- CdZnNb2O7 (space group C2): HSE06@PBE theoretical minimum direct band gap 5.041 eV
- Bi2Te2Se (space group R-3m), -1% biaxial strain in the (0001) plane: GLLB-SC theoretical minimum direct band gap 0.430 eV; vs observed: Bi2Te2Se (R-3m): band gap = 0.3 eV (n-type)
- wurtzite GaN (space group P63mc), +3.6% biaxial strain in the (11-20) plane: HSE06@PBE theoretical minimum direct band gap 2.485 eV; vs observed: unstrained GaN (wurtzite, P63mc): band gap = 3.42 eV
- SnSiO4 (space group I4_1/a): HSE06@PBE theoretical minimum direct band gap 3.503 eV
- Ta2O5 (space group Pmm2): vdW-DF-C09 theoretical minimum direct band gap 2.589 eV; vs observed: Ta2O5 (Amm2): band gap = 4.0 eV (powder, diffuse reflectance)
- ZrHfO4 (space group P4/mmm), 15 GPa: HSE06@PBE theoretical minimum direct band gap 5.481 eV
- MgSc2GeO6 (space group P2_1/c): HSE06 theoretical minimum direct band gap 6.353 eV
- CdAl2Te4 (space group I-4), 4 GPa: HSE06@PBE theoretical minimum direct band gap 2.395 eV
- AgHV2O6 (space group R3): GGA-PBE theoretical minimum direct band gap 1.071 eV
- Hf3Si3N8 (space group P-6): HSE06@PBE theoretical minimum direct band gap 3.506 eV
- WMoO6 (space group Pmm2), (010) biaxial strain, ε = -1%: HSE06@PBE theoretical minimum direct band gap 2.170 eV
- Mo3WS5Se3 (space group P3m1), (0001) biaxial strain, ε = +1.6%: vdW-DF-C09 theoretical minimum direct band gap 1.281 eV
- ScInGaN3 (space group P3m1): PBE0 theoretical minimum direct band gap 3.502 eV
- Al7GaN4P4 (space group Pm), +4.5% shear strain between [010] and [001]: HSE06 (remark: doubtful: the step to a band edge, which was taken from another method's bands, may not hold here) theoretical minimum direct band gap 0.410 eV
- Ga4TeSe3 (space group P3m1): HSE06@PBE theoretical minimum direct band gap 1.094 eV
- Zr3N2O3 (space group Cmc2_1), (001) biaxial strain, ε = +2.25%: HSE06@PBE theoretical minimum direct band gap 4.238 eV
- SiGe (space group Pmma), -0.8% uniaxial strain along [001]: HSE06 theoretical minimum direct band gap 1.151 eV
- CdGa2S4 (space group Fd-3m): HSE06@PBE theoretical minimum direct band gap 2.566 eV; vs observed: CdGa2S4 (I-4): smallest direct gap = 3.44 eV (optical absorption)
- trigonal Se, +2% [0001] uniaxial strain, lateral dimensions fixed: HSE06@PBE theoretical minimum direct band gap 0.871 eV; vs observed: unstrained Se (P3221): smallest direct gap = 1.95 eV (at an unstated temperature)
- Si6C5Ge (space group R3): LDA theoretical minimum direct band gap 1.623 eV
- Li2SnMoO6 (space group R-3), (0001)-plane biaxial strain: -4.5%, cell clamped out of plane: LDA theoretical minimum direct band gap 2.880 eV
- rutile-type ZrO2 (space group P4_2/mnm), (001)-plane biaxial strain: +1%, cell clamped out of plane: GGA-PBEsol theoretical minimum direct band gap 3.541 eV; vs observed: unstrained ZrO2 (monoclinic, P21/c): smallest direct gap = 5.3 eV (electron energy loss spectroscopy)
- Cu2InGaO4 (space group C2/m): HSEsol theoretical minimum direct band gap 2.130 eV
- CsPbBr3 (space group Pm-3m), with the lattice vectors of CsPbI3: PBE+D3 theoretical minimum direct band gap 2.063 eV